the tetragonal TiHf3Ca4O12 (101) surface (space group I4mm, no. 107) was studied in r2SCAN+rVV10, where its surface energy equals 1.30 J m⁻². Within r2SCAN meta-GGA, tetragonal AlFe7 (space group P4/mmm, no. 123) is found to have a maximum atomic magnetic moment μ_max of 2.79 μ_B, a μ_0M of 2.17 T, a spin polarization ratio at the Fermi energy (absolute value) of 37 % and a FM stabilisation energy against the most favourable competing order of 94 meV per magnetic atom. trigonal Zn7HgGe8Te8O48 (space group P312, no. 149) was studied in r2SCANh, where its magnetic moment per atom equals 0.00 μ_B/atom. Within RPA, on RPBE's structures, the tetragonal ZrHfSb (001) surface (space group I4/mmm, no. 139) (sites: 2) is found to have a RPA adsorption energy of CO of -0.89 eV. Within HSE06 hybrid DFT, orthorhombic magnesium silicon nitride is found to have an electron Fermi-surface complexity factor calculated with the HSE06 hybrid functional of 1, a HSE06 electron effective mass along the lightest direction of 0.36 m_e, a HSE06 electron effective mass along the heaviest direction of 0.38 m_e, a HSE06 minimum direct CB1–CB2 splitting near the CBM of 1.06 eV, an assured N_v*K* for electrons (HSE06) of 1 and an assured DOS mass m_d* for electrons from HSE06 of 0.37 m_e. Within r2SCAN meta-GGA, Aurivillius-phase strontium bismuth tantalate (space group Cmc21, no. 36) is found to have an elastic shear modulus of 69 GPa and an elastic modulus of 163 GPa. tetragonal AlGaRaSe4 (space group P4/nbm, no. 125) was studied in HSE06 hybrid DFT, where its calculated electronic band gap equals 3.00 eV. Within r2SCAN meta-GGA, the orthorhombic Cr5W3 (120) surface (space group Amm2, no. 38) is found to have a surface energy of 3.31 J m⁻². Within r2SCAN meta-GGA, rhombohedral Ru3Te8 (space group R-3, no. 148) is found to have an elastic shear modulus of 48 GPa and an elastic modulus of 115 GPa. Within r2SCAN meta-GGA, CdZn3Se4 (space group I-42m) is found to have an E_f of -0.82 eV/atom. trigonal Pd2Fe (space group P-3m1, no. 164) was studied in r2SCAN meta-GGA, where its E_f equals -0.11 eV/atom. Within RPBE, rhombohedral CuGeAsSe (space group R3m, no. 160) (remark: on (0001)) is found to have a C_dl (RPBE) of 11.8 μF/cm² and a PZC (RPBE) of -0.50 V. Within r2SCAN meta-GGA, Ga2Te3 (space group Cc) is found to have an E_f of -0.40 eV/atom. In the lab, Ga2Te3 (α, F-43m) shows a formation enthalpy of -0.495 eV/atom. An interstitial H atom (H_i) in C14 Laves phase Mg2Ba was studied in revTPSS (remark: in a cell of 12 atoms), where its binding energy of an extra hydrogen atom to the host lattice equals 0.40 eV and its ΔV_rel(H_i) equals 2.5 Å3. orthorhombic CuIr2Tm2 (space group Immm, no. 71) was studied in r2SCAN meta-GGA, where its elastic shear modulus equals 44 GPa and its elastic modulus equals 120 GPa. monoclinic Al7Ga16In8BiO48 (space group C2, no. 5) was studied in r2SCAN, without spin-orbit coupling, averaged at 300 K, over all directions, where its average hole effective mass equals 7.88 m_e. Sc2Ru (space group I4/mmm) was studied in r2SCAN meta-GGA, where its E_f equals -0.51 eV/atom. Within DFT-LDA, L12 Ir3U (compare: elements) is found to have a LDA equilibrium volume of 15.77 Å³/atom, an E_f (LDA) of -0.567 eV/atom and a largest atomic magnetic moment in the local density approximation of 0.00 μ_B. Measurements on it find a volume of 16.45 Å³/atom (diffraction). A neutral Se vacancy (VSe) in monoclinic tetraarsenic tetraselenide (space group P21/c, no. 14) (Se-rich) was studied in r2SCAN+rVV10, where its energy of formation equals 0.74 eV. Gd10S19 (space group P42/n) was studied in r2SCAN meta-GGA, where its E_f equals -2.05 eV/atom. Ti6TaRe2 (space group I4/mmm) was studied in r2SCAN meta-GGA, where its volumetric mass density equals 9.39 g/cm3, its E_hull (compound itself excluded from the hull) equals 87 meV atom⁻¹, its cohesion energy equals 5.80 eV/atom and its D(E_F) equals 1.08 per eV per atom. the α-neodymium(III) sulfide (013) surface was studied in band alignment (HSE06, as a correction to r2SCAN+rVV10) (remark: about 1.7 eV less on a face of like energy), where its band-edge margin for hydrogen production at pH 7 with the HSE06 hybrid functional equals 0.02 eV. Within a fit to the RPA's screening (on r2SCAN's bands), chalcopyrite silver aluminum telluride is found to have a range-separation parameter of the model dielectric function of 1.15 Å⁻¹. Within r2SCAN meta-GGA, rhombohedral barium arsenate (space group R-3m, no. 166) is found to have an elongation of the Wulff polyhedron of 1, an equilibrium crystal shape (ECS) flatness of 1.3, a dominant facet family's share of the equilibrium crystal shape (ECS) area of 27 %, a mean specific surface energy of the Wulff polyhedron of 0.65 J m⁻², a formation energy at a particle size of 5 nm of -2.442 eV/atom and a sphericity of the Wulff shape of 0.94.